Simulation summary

ordered Cd₀.₇₅Zn₀.₂₅Se in P4̄3m, cubic by optB86b-vdW → volume per atom 27.4 Å3/atom
NbTi3Si2Ge2 in Pm, +3% biaxial strain in the (001) plane by DFT (PBE) → volume per atom 16.2 Å3/atom
Li₆CS in P6̄m2, hexagonal by DFT (PBEsol) → volume per atom 12.4 Å3/atom
Mg₂CdWO₆ in Imm2, orthorhombic by DFT (PBEsol) → volume per atom 14.9 Å3/atom
YNbO₄ in P2₁, monoclinic, -2% (001) biaxial strain by DFT (r2SCAN) → volume per atom 11.7 Å3/atom [experiment: unstrained YNbO4 (C2/c): volume 12.36 Å³/atom (diffraction)]
Zn₂Mn₃O₈ in C2/m, monoclinic by CHGNet 0.3.0 (machine-learned potential) → volume per atom 10.8 Å3/atom
rock-salt KI by DFT (PBEsol) → volume per atom 43.0 Å3/atom [experiment: volume 44.09 Å³/atom (diffraction)]
SnHfSi2O8 in Pmmm by DFT (PBE) → volume per atom 10.5 Å3/atom
LiVF4 in P21/c by PBE+U → volume per atom 11.6 Å3/atom
InPGe in P6₃/mmc, hexagonal by DFT (PBE) (remark: doubtful: it relaxed to a cell whose proportions differ from the given one's by over 8%) → volume per atom 23.2 Å3/atom
AgGaSeTe in P4/mmm by DFT (PBE) → volume per atom 23.2 Å3/atom
WMo₂TaSe₈ in P6̄m2, hexagonal by PBE+D3(BJ) → volume per atom 20.1 Å3/atom
Sr6Ru2ZnO12 in C2/m, +2.4% biaxial strain in the (001) plane by PET-OMAD-S+D3(BJ) (machine-learned potential) → volume per atom 13.6 Å3/atom
Hg₂TeO₃ in Pma2, orthorhombic, under 1.5 GPa pressure by r²SCAN+D3(BJ) → volume per atom 18.3 Å3/atom [experiment: Hg2TeO3 (Pma2) at ambient pressure: volume 19.69 Å³/atom (diffraction)]
Ni₄B₃ in C2/c, monoclinic, +2% (001) biaxial strain by DFT (PBE) → volume per atom 8.7 Å3/atom [experiment: unstrained Ni4B3 (C2/c): volume 8.52 Å³/atom (diffraction)]
ordered SnS₁.₇₅Se₀.₂₅ in R3m, rhombohedral, +1.2% [112̄0] uniaxial strain by PET-OMat-S (machine-learned potential) → volume per atom 24.8 Å3/atom